NpSeO5 in P21/m, atomically thin sheet, layer count 2
functional: EV93
remark: doubtful: the result may owe much to the strain of another method's geometry
ionization potential: 5.68 eV

HfIr3B4 in P63/m, neutral Ir-on-Hf antisite (Ir_Hf), 32-site supercell, all Δμ = 0 relative to the elemental phases
functional: rev-vdW-DF2
remark: doubtful: it includes the strain energy of another functional's geometry
defect formation energy: 4.53 eV

TaRh2Al in P4/mmm, (110)-oriented surface, 6.1 Å thick film
functional: BEEF-vdW
theoretical band gap: 0.00 eV

ordered Zr0.5Ti0.5N in I41/amd, neutral Zr-on-Ti antisite (Zr_Ti), 32-site supercell, all Δμ = 0 relative to the elemental phases
functional: PET-OMAD-S (machine-learned potential)
defect formation energy: -0.07 eV

ordered Mg0.25Zn0.75S in I-42m, Cl dopant on a S site (Cl_S), 1 of 16 replaced
functional: DFT-HSE06
remark: doubtful
theoretical widest gap near the Fermi level: 3.377 eV
measured: Mg0.25Zn0.75S (alloy, P63mc): band gap 3.95 eV (film, 300 K, optical transmission)

HfTaSi, film with its surfaces parallel to the (001) planes, approximately 7 Å thick, indexed in the unit cell of the ordered structure
functional: DFT (LDA)
work function: 3.65 eV

4Hb-TaSe2 in P63/mmc, Na substituting for Ta (site 2 of 2), 25% Na
functional: r²SCAN+D3(BJ)
lattice constant a: 3.422 Å
lattice constant c: 26.34 Å
mean distance from the doped site to its 6 nearest neighbours: 2.966 Å
change in volume per atom: 1.755 %

Mn2Fe3Ni2 in C2/m
functional: DFT-PBEsol
remark: not the ground state; doubtful
density of states within about 0.2 eV of the Fermi level: 1.382 states/eV per atom
spin polarisation near the Fermi level: 0.13 %
largest spin moment on one atom: 1.310 μB

Ba2SrReO6 in R-3, neutral Sr-on-Ba antisite (Sr_Ba), cell size N_atoms = 30
functional: r²SCAN+rVV10
net spin moment of the cell: 3 μB
largest spin moment on one atom: 0.538 μB

RuIr4 in I4/m, (110)-oriented surface, 4.3 Å thick film
functional: DFT-r2SCAN
density of states within about 0.2 eV of the Fermi level: 1.903 states/eV per atom

HfRhPdSn in F-43m, neutral Hf vacancy, 32-atom cell
functional: DFT-r2SCAN
mean outward shift of the defect site's first shell of neighbours: 0.121 Å
largest shift of a host atom: 0.163 Å

Sr4Ni4SbAs3N2 in P1
functional: WC
theoretical band gap: 0.00 eV

UMoC2 in Pnma, (001)-oriented surface, 11.0 Å thick film
functional: LDA (VWN)
density of states within about 0.2 eV of the Fermi level: 1.255 states/eV per atom

ordered Cu2ZnSiTe0.25Se3.75 in P1
functional: r²SCANh
theoretical widest gap near the Fermi level: 1.592 eV
theoretical gap between filled and empty levels: 1.592 eV

beta-magnesium molybdate
functional: DFT-PBEsol
onset of strong absorption (10 per μm): 4.040 eV
reflectance at 589 nm: 14.05 %
refractive index at 589 nm: 2.199
extinction coefficient at 589 nm: 0.000
refractive index at 193 nm: 2.196
measured: refractive index 1.82 (powder, at 589 nm, least principal value, grain immersion in white light)

K3TiTa2O9 in P-3m1, neutral titanium antisite on the potassium site (site 1 of 2), 30-atom cell, from the pure elements
functional: DFT-r2SCAN
defect formation energy: -4.10 eV

V3Mo in Cmcm, (010) surface, 8.4 Å film
functional: DFT-PBEsol
work function: 4.73 eV

lithium gallium oxide (LiGaO2) in I-42d, neutral Li vacancy (V_Li), 32-site supercell, all Δμ = 0 relative to the elemental phases
functional: DFT-PBEsol
defect formation energy: 5.29 eV

SrFeO2Cl in C2/m
functional: M08-SO
remark: not the ground state
theoretical widest gap near the Fermi level: 6.915 eV
theoretical gap between filled and empty levels: 6.915 eV
largest spin moment on one atom: 4.315 μB

Ti2Ge in P-62m, (10-10)-oriented surface, 17.9 Å thick film
functional: DFT-HSE06
work function: 3.87 eV

La5Ag in P4/mmm
functional: OFR2
density of states within about 0.4 eV of the Fermi level: 1.471 states/eV per atom

ordered Hg0.5Zn0.5Se in I-42d, (110)-oriented surface, 10.4 Å thick film
functional: DFT-HSE06
theoretical smallest direct gap: 1.755 eV

CrW7B8 in C2
functional: DFT-r2SCAN
energy of formation: -0.37 eV per atom

Ru3Co5Ni2 in Cm
functional: DFT-r2SCAN
remark: doubtful: it includes the strain energy of another functional's geometry
energy of formation: 0.16 eV per atom